Calculated properties

- Pd3Co3Pt2Ni2 [P4mm], on the lattice of Fe3Co3Pt2Ni2: PBEsol DOS within ~0.2 eV of E_F 1.471 states/eV per atom, spin polarization near the Fermi level -37.89 %, largest atomic spin magnetic moment 1.817 Bohr magnetons
- PbSnSeTe [P3m1]: SCAN calculated VBM–CBM gap 0.00 eV
- RhSnTe [P2₁/c]: HSE06 strong-absorption onset (α = 10 μm⁻¹) 1.120 eV, reflectance R at λ = 589 nm 48.68 %, 589 nm refractive index 4.701, imaginary part of the refractive index at 589 nm 2.035, 193 nm refractive index 1.320, imaginary part of the refractive index at 193 nm 2.378
- TaNiCo₄ [F4̄3m]: MACE-MPA-0 (machine-learned potential) lowest zone-center optical phonon frequency (negative if imaginary) 83.75 cm^-1
- AuSnSb [P4̄3m]: r²SCAN calculated VBM–CBM gap 0.00 eV
- Ge₉Sn [I4̄], under biaxial strain of +1.6% in the (001) plane: optPBE-vdW V/N 25.8 Å^3/atom
- ZrNi₂Ge [P6₃/mmc], under biaxial strain of +1.6% in the (0001) plane: SevenNet-0 (machine-learned potential) V/N 14.8 Å^3/atom
- Mg2LaTaO6 [C2/m]: r²SCAN (remark: doubtful) direction-averaged hole mass m_h (harmonic mean) 1.670 mₑ
- Hf₂TaPdSi₄ [Pmm2]: PBEsol enthalpy of formation -0.44 eV per atom
- Ta4NbC4 [I4/m]: AM05 DOS within ~0.2 eV of E_F 0.358 states/eV per atom
- GeSb₃ [R3̄m]: r²SCAN V/N 29.2 Å^3/atom
- Ag₂HgSnS₂Se₂ [Cm]: r²SCAN (remark: doubtful) median ħω of optical transitions 3.210 eV
- NiAgPd₂In₂ [P3m1], under biaxial strain of -1% in the (112̄0) plane: HSE06 DOS within ~0.2 eV of E_F 0.330 states/eV per atom, strain energy E_s 1.690 meV/atom, half-trace of the in-plane stress tensor (compression negative) -1.990 GPa
- MgZn₃Hg₂Te₆ [C2], under biaxial strain of +1.6% in the (001) plane: PET-OMAD-S (machine-learned potential) V/N 31.3 Å^3/atom
- Al₆PSb₅ [Pmmm]: HSE06 (remark: doubtful: it includes the strain energy of another functional's geometry) enthalpy of formation 0.19 eV per atom
- Pt₅Co₂SiGe₃ [P3m1]: v2-sregTM calculated VBM–CBM gap 0.00 eV
- Au₅Ag₄Sb [P3m1]: PBEsol DOS within ~0.2 eV of E_F 0.271 states/eV per atom
- RuZr₂N [Immm], in the unit cell of TiZr₂N: r²SCAN mean NN distance 2.135 Å, average distance from the Ru site to its 2 nearest neighbors 2.045 Å
- cubic perovskite sodium metaniobate: HSE06 calculated E_g (direct) 3.817 eV; vs experiment: NaNbO3 (Pbcm): smallest direct gap 4.45 eV (295 K, spectroscopic ellipsometry)
- nickel diselenide [P6₃/mmc]: rVV10 DOS within ~0.2 eV of E_F 0.625 states/eV per atom, E − E_pyrite 120.1 meV/atom
- zinc monoxide [R3m]: PBEsol electron effective mass 0.12 mₑ; vs experiment: ZnO (P63mc): electron mass 0.28 m_e (density-of-states)
- lanthanum aluminium oxide [Pm3̄m], in the unit cell of LaFeO₃: HSE06 calculated E_g (direct) 4.941 eV; vs experiment: unstrained LaAlO3 (R-3c): band gap 5.6 eV (single crystal, optical measurement)
- LaZn₄Ga₂ [Cmmm]: PBEsol (remark: without LO-TO splitting) ω_max(Γ) 225 cm^-1
- MgAgP [P4/nmm]: HSE06 elastic stiffness constant C44 41.58 GPa, isotropic Poisson ratio (VRH) 0.304, aggregate compressional wave velocity V_P 5.103 km/s, isotropic aggregate V_S 2.709 km/s, Debye temperature from elastic wave velocities 345.8 K
- WRu2Pt [Amm2]: PBEsol V/N 14.3 Å^3/atom
- C₆HCl₂N₃O₆ [C2]: rVV10 (remark: doubtful) electron effective mass 7.76 mₑ
- Pb₂GeS₃ [Amm2]: SevenNet-0 (machine-learned potential) enthalpy of formation -0.40 eV per atom
- V₂Se₃ [R3̄]: r²SCAN DOS within ~0.2 eV of E_F 0.804 states/eV per atom, spin polarization near the Fermi level 76.91 %, largest atomic spin magnetic moment 2.018 Bohr magnetons
- C₂As₂F₁₂N₂Te₄ [P2₁/c]: r2SCAN+D3(BJ) V/N 18.4 Å^3/atom
- Ta₂TiSiC₄ [P3m1], ordered, space group P3m1, 30% unlike pairs: r²SCAN enthalpy of formation -0.18 eV per atom
- GaAl₆BN₈ [P3m1], in the unit cell of InAl₆BN₈: LDA calculated VBM–CBM gap 3.31 eV
- WCu₃ [P4/mmm]: PBEsol calculated VBM–CBM gap 0.00 eV